Simulation summary

PET-OMAD-S (machine-learned potential) run on WMo3N4 (C2/m, No. 12) finished: volume per atom = 10 Å³ per atom
HSE06@PBE run on PbMgSeTe (P3m1, No. 156) finished: calculated Eg = 1.3 eV
rVV10 run on Sn5Cd3O8 (Cm), +1.2% biaxial strain in the (001) plane finished: lattice parameter a = 23.79 Å, lattice parameter b = 4.054 Å, length of lattice vector c = 6.155 Å, volumetric mass density = 5.961 g/cm3, avg. NN distance rNN = 2.153 Å, smallest first-neighbour distance of cadmium = 2.256 Å
GGA-PBEsol run on HfZr3C4 (P4/mmm, No. 123), biaxial ε∥ = +0.5%, (001) plane finished: DOS within ~0.2 eV of EF = 0.148 states/eV per atom, energy relative to the unstrained structure = 1.068 meV per atom, average in-plane stress (tensile positive) = 2.757 GPa
PBE+D3 run on InPS4 (I-4, No. 82) finished: calculated Eg = 2.3 eV [measured: band gap 3.44 eV]
LDA run on HfTiN2 (P-6m2), -3% biaxial strain in the (10-10) plane finished: DOS within ~0.2 eV of EF = 0.780 states/eV per atom, largest on-site spin moment = 0.000 μ_B
r²SCAN run on Hf6CN3 (Pm, No. 6), biaxial ε∥ = -0.75%, (100) plane (remark: doubtful) finished: energy relative to the unstrained structure = 2.677 meV per atom
PET-MAD-S 1.6+D3(BJ) (machine-learned potential) run on cubic cesium silver indium chloride finished: volume per atom = 29 Å³ per atom [measured: volume 28.68 Å³/atom (213 K, diffraction)]
MACE-MPA-0 (machine-learned potential) run on Cu3PTe4 (I-42m) finished: ΔEf = 0.0 eV/atom
GGA-PBEsol run on TiWO5 (I4mm, No. 107) finished: volume per atom = 17 Å³ per atom
GGA-PBE run on cubic K2TeBr6 (Fm-3m) finished: effective mass of electrons = 0.42 m0
GGA-PBEsol run on K2CoSe2 (Ibam, No. 72), ferromagnetic finished: ΔEf = -0.7 eV/atom
GGA-PBEsol run on In2PAs (P-4m2, No. 115) finished: volume per atom = 27 Å³ per atom
r²SCAN run on Rb2FBr (P4/mbm), +1% uniaxial strain along [100] finished: effective mass of electrons = 0.42 m0
SevenNet-l3i5 (machine-learned potential) run on LaAs3O9 (C222_1, No. 20) (remark: without LO-TO splitting) finished: highest phonon wavenumber at q = 0 (without LO–TO splitting) = 926 cm⁻¹
PBE+D3(BJ) run on Al4As3Sb (R3m, No. 160), biaxial ε∥ = -1%, (0001) plane finished: energy relative to the unstrained structure = 2.267 meV per atom, average in-plane stress (tensile positive) = -1.514 GPa
GGA-PBE run on Al4P3Sb (R3m, No. 160) finished: volume per atom = 23 Å³ per atom
SevenNet-0 (machine-learned potential) run on SnGe2Si3N8 (C2, No. 5) finished: ΔEf = -0.4 eV/atom
PET-MAD-S 1.6 (machine-learned potential) run on CsCl-type YZn, biaxial ε∥ = +1%, (111) plane finished: volume per atom = 23 Å³ per atom [measured: unstrained YZn (Pm-3m): volume 22.56 Å³/atom (diffraction)]
r²SCAN run on Cd3Hg3P4 (P-42m, No. 111) finished: DOS within ~0.2 eV of EF = 0.219 states/eV per atom
r²SCAN run on B2 WMo finished: DOS within ~0.2 eV of EF = 0.479 states/eV per atom, average vF = 6.603 10⁵ m/s, Voigt–Reuss–Hill shear modulus = 143.7 GPa, E_VRH = 371.2 GPa, elastic constant C11 = 524.2 GPa, elastic constant C12 = 182.6 GPa
GGA-PBE run on G-phase Nb6Co16Si7 finished: magnetic moment = 0.0 Bohr magnetons per atom
GGA-PBE run on NbCo2 (P6422), at 4.5 GPa finished: volume per atom = 13 Å³ per atom [measured: NbCo2 (Fd-3m) at ambient pressure: volume 12.95 Å³/atom (diffraction)]
HSE06 run on ScInAl2N4 (I-4, No. 82), +2.4% [001] uniaxial strain, lateral dimensions fixed finished: calculated Eg^dir = 3.840 eV
WC run on HfWC2 (P3m1) finished: DOS within ~0.4 eV of EF = 0.340 states/eV per atom
r²SCAN run on Mg8S7Se (P3m1, No. 156) finished: effective mass of electrons = 0.27 m0
LDA run on Sn2OH2 (C2/m, No. 12), biaxial ε∥ = +0.75%, (010) plane finished: energy relative to the unstrained structure = 0.427 meV per atom, average in-plane stress (tensile positive) = 0.589 GPa
PBE+U run on Ba5Ni4NO13 (Pm, No. 6) finished: lattice parameter a = 9.195 Å, lattice parameter b = 3.989 Å, length of lattice vector c = 9.205 Å, conventional unit-cell parameter β = 90.00 °
GGA-PBE run on BePtS3 (Cmcm), at 4 GPa finished: volume per atom = 18 Å³ per atom
MACE-MPA-0 (machine-learned potential) run on GaAlN2 (P3m1, No. 156) finished: volume per atom = 11 Å³ per atom
r²SCAN run on Ni3CdGe4O8 (Pm, No. 6) (remark: not the ground state; doubtful: it includes the strain energy of another functional's geometry) finished: ΔEf = -1.0 eV/atom
rev-vdW-DF2 run on C (carbon) (R-3m, No. 166), R-3m (form 1) before relaxation finished: volumetric mass density = 2.213 g/cm3, avg. NN distance rNN = 1.423 Å, lattice parameter a = 2.465 Å, length of lattice vector c = 20.54 Å, minimum nearest-neighbour distance for C = 1.423 Å [measured: C (phase not stated): density 3.51 g/cm³]